Comparing methods with experiment: lattice constant a

Eu3Fe5O12 (Ia-3d)
- calculated, PBEsol: 12.32 Å
- calculated, LDA: 12.12 Å
- calculated, r2SCAN: 12.48 Å
- calculated, HSE06: 12.48 Å
- calculated, PBE0: 12.48 Å
- calculated, PBE: 12.54 Å
- calculated, r2SCAN+rVV10: 12.44 Å
- calculated, r2SCAN0: 12.45 Å
- experiment: 12.498 Å (garnet)

CeIrAl4Si2 (P4/mmm)
- calculated, PBEsol: 4.219 Å
- experiment: 4.23 Å (tetragonal KCu4S3 type, 30 K, neutron powder diffraction)

FeBr3 (R-3)
- calculated, rev-vdW-DF2: 6.394 Å
- calculated, rVV10: 6.48 Å
- calculated, r2SCAN+rVV10: 6.415 Å
- experiment: 6.42 Å (α-TiCl3 type, X-ray diffraction)

Y3Au4 (R-3)
- calculated, r2SCAN: 13.42 Å
- experiment: 13.366 Å (296 K, X-ray diffraction)

GdCd2 (P6/mmm)
- calculated, PBEsol: 4.919 Å
- experiment: 4.941 Å (powder X-ray diffraction)

TiBe12 (I4/mmm)
- calculated, vdW-DF3-opt2: 7.298 Å
- calculated, HSE06: 7.315 Å
- calculated, AM05: 7.315 Å
- calculated, PBE0: 7.315 Å
- calculated, PBEsol: 7.291 Å
- calculated, PBE: 7.322 Å
- calculated, r2SCAN: 7.321 Å
- calculated, MS2: 7.308 Å
- experiment: 7.35 Å (D2b, alternative cell to larger D2a cell)
- experiment: 7.36 Å (ThMn12 type)
- experiment: 7.376 Å (powder, 303 K, X-ray diffraction)

ZrHg (P4/mmm)
- calculated, r2SCAN: 3.155 Å
- experiment: 3.15 Å (tetragonal, AuCu type)
- experiment: 3.147 Å (diffraction)

hexagonal GdH3O3
- calculated, PBE: 6.415 Å
- experiment: 6.3 Å (hexagonal)

TlNO2 (P3121)
- calculated, r2SCAN: 5.552 Å
- calculated, HSE06: 5.684 Å
- experiment: 5.549 Å (neutron powder diffraction)

GdCo4B (P6/mmm)
- calculated, PBE+U: 5.043 Å
- calculated, PBEsol: 4.95 Å
- experiment: 5.034 Å
- experiment: 5.059 Å (CeCo4B type, 298 K)
- experiment: 5.058 Å (CeCo4B type, 298 K)

CaNi4B (P6/mmm)
- calculated, PBE: 5.028 Å
- calculated, r2SCAN: 4.994 Å
- experiment: 5.066 Å (diffraction)

K3LuV2O8 (P-3m1)
- calculated, PBE+U: 5.944 Å
- calculated, r2SCAN: 5.865 Å
- calculated, HSE06: 5.888 Å
- experiment: 5.855 Å (293 K, diffraction)

Mg3Pt2Al (Fd-3m)
- calculated, PBEsol: 11.78 Å
- experiment: 11.802 Å (ordered NiTi2 type)

vacancy-ordered double perovskite Cs2WCl6 (Fm-3m)
- calculated, PBE: 10.55 Å
- calculated, PBEsol: 10.13 Å
- calculated, r2SCAN: 10.29 Å
- experiment: 10.27 Å (K2PtCl6 type, X-ray powder diffraction)
- experiment: 10.245 Å (293 K, diffraction)

VBr2 (P-3m1)
- calculated, r2SCAN+D3(BJ): 3.799 Å
- experiment: 3.768 Å (CdI2 type)
- experiment: 3.77 Å (CdI2 type)
- experiment: 3.78 Å (CdI2 type, 298 K)
- experiment: 3.776 Å (hexagonal)

rock-salt EuO
- calculated, HSEsol: 5.056 Å
- calculated, LDA: 4.904 Å
- calculated, B3LYP: 5.179 Å
- calculated, r2SCANh: 5.08 Å
- calculated, HSE06: 5.123 Å
- calculated, PBE: 5.057 Å
- calculated, PBE0: 5.124 Å
- calculated, optB86b-vdW: 5.011 Å
- experiment: 5.144 Å (rock salt, 300 K)
- experiment: 5.141 Å (rock salt, undoped, insulating)
- experiment: 5.16 Å (B1 (NaCl))